DFT results

HgCs$_{2}$GeS$_{4}$ [C2] | DFT (r2SCAN) | lowest optical phonon frequency at Γ (imaginary shown as negative) 37.55 1/cm | average high-frequency dielectric constant 4.428 | long-wavelength index of refraction (isotropic average) 2.104
Al$_{2}$GeSe [I$\bar{4}$2d] | r2SCAN+rVV10 | ΔE$_{f}$ -0.42 eV atom⁻¹
NbLiO$_{3}$ [P$\bar{1}$] | DFT (PBEsol) | Γ-point frequency of the computational cell's topmost phonon branch 769.8 1/cm
ordered Mg$_{0.8}$Zn$_{0.2}$S [R3m] | DFT (r2SCAN) | conduction-band effective mass 0.27 m₀
Sn$_{3}$RhIr$_{2}$Mg$_{3}$ [P$\bar{6}$2m] | DFT (PBEsol) | average DOS within approximately ±0.2 eV of the Fermi level 0.472 states/eV per atom | Voigt–Reuss–Hill shear modulus 51.09 GPa | Hill-averaged Young's modulus 134.3 GPa | C$_{11}$ 220.5 GPa | C$_{12}$ 109.9 GPa | C$_{13}$ 90.58 GPa
In5NP2As2 [R3m], at 2 GPa | GFN1-xTB (tight binding) | V/N 24.2 Å3/atom
LaInF6 [Fm-3m], +1% biaxial strain in the (001) plane | DFT-LDA | computed energy band gap 5.79 eV
Pt3Ag [P-6m2] | DFT (r2SCAN) | basal-plane resistivity scaling figure of merit (ρ$_{0λ}$) 4.880 10⁻¹⁶ Ω m² | c-axis resistivity scaling figure of merit (ρ$_{0λ}$) 13.78 10⁻¹⁶ Ω m²
ordered BeCd$_{0.5}$Zn$_{0.5}$Se$_{2}$ [P3m1] | hybrid DFT (HSE06) | computed min. direct gap 2.297 eV | hole conductivity effective mass (directional harmonic mean) 0.458 m₀
HfTeSe [C2/m], -0.75% biaxial strain in the (100) plane | r2SCAN+D3(BJ) | average DOS within approximately ±0.2 eV of the Fermi level 0.067 states/eV per atom | strain energy 1.219 meV per atom | average in-plane normal stress (+ tensile, − compressive) -0.871 GPa
TlKSSe [I2$_{1}$2$_{1}$2$_{1}$] | DFT-LDA | computed energy band gap 0.68 eV
ordered Cd$_{0.4}$Hg$_{0.4}$Zn$_{0.2}$Se [Cm], -0.75% biaxial strain in the (001) plane | DFT (r2SCAN) | lowest optical phonon frequency at Γ (imaginary shown as negative) 18.70 1/cm
InNdOSe$_{2}$ [P4/nmm] | DFT (PBEsol) | ΔE$_{f}$ -1.74 eV atom⁻¹
L10 CuAu [P4/mmm], -1% uniaxial strain along [100] | r2SCAN+SOC | V/N 14.4 Å3/atom; vs lab value: unstrained CuAu (P4/mmm): volume = 14.39 Å³/atom (diffraction)
ScI$_{3}$ [R$\bar{3}$], +3% biaxial strain in the (0001) plane, other dimensions held | HSE06+D3 | computed energy band gap 3.33 eV
Sn$_{3}$Mg$_{3}$S$_{4}$Se$_{2}$ [P3m1] | DFT (r2SCAN) | B$_{0}$ 62 GPa
PtCaO$_{3}$ [Cmcm] | r2SCANh | computed min. direct gap 2.749 eV
ordered Zr$_{0.5}$Ti$_{0.5}$SiO$_{4}$ [Immm] | DFT (PBEsol) | B$_{0}$ 249 GPa
CuBC$_{4}$N$_{4}$ [P$\bar{4}$3m], -3% uniaxial strain along [001] | HSEsol | computed energy band gap 4.82 eV
PtV [Cmmm] | SevenNet-l3i5 (machine-learned potential) | V/N 14.4 Å3/atom; vs lab value: PtV (P4/mmm): volume = 14.08 Å³/atom (diffraction)
PbSi$_{4}$C$_{5}$ [R3m] | DFT (r2SCAN) | ΔE$_{f}$ 0.17 eV atom⁻¹
CrV$_{4}$ [I4/m] | DFT (r2SCAN) | C$_{33}$ 320.1 GPa | C$_{44}$ 12.06 GPa | Poisson's ratio (Hill) 0.424 | v$_{L}$ (polycrystal) 6.155 km/s | transverse acoustic velocity v$_{T}$ in polycrystalline form 2.237 km/s | Debye characteristic temperature from elastic data 323.2 K
PdNbGe [I4/mmm] | r2SCAN+rVV10 | average DOS within approximately ±0.2 eV of the Fermi level 0.502 states/eV per atom
TiSTe [P3m1] | r2SCAN+rVV10 | V/N 23.9 Å3/atom
ZrSrO$_{3}$ [P2$_{1}$/m] | HSE06+BSE | refractive index at λ = 589 nm from the Bethe–Salpeter equation 1.901
Pt$_{6}$WTa [P$\bar{6}$m2] | hybrid DFT (HSE06) (remark: without LO-TO splitting) | highest-frequency Γ mode without LO–TO splitting 201 1/cm
MoCo2 [Immm], +1% biaxial strain in the (001) plane | DFT (r2SCAN) | maximum distance from Co to its first-shell neighbors 2.654 Å | ε$_{zz}$ (z normal to the (001) plane) -0.635 %
In$_{2}$AuSrGe [I4mm], -0.5% uniaxial strain along [110] | HSE03 | V/N 24.8 Å3/atom
CaPd3B [P4mm] | DFT (PBEsol) | ΔE$_{f}$ -0.56 eV atom⁻¹
Pb$_{2}$Lu$_{2}$O$_{7}$ [Fd$\bar{3}$m] | MACE-MPA-0 (machine-learned potential) | ΔE$_{f}$ -2.27 eV atom⁻¹
Ge$_{2}$CdS$_{2}$Te [P3m1] | DFT (r2SCAN) | ΔE$_{f}$ -0.24 eV atom⁻¹
ordered Ga$_{0.25}$Al$_{0.25}$In$_{0.5}$Sb [Cm] | DFT (r2SCAN) | V/N 32.0 Å3/atom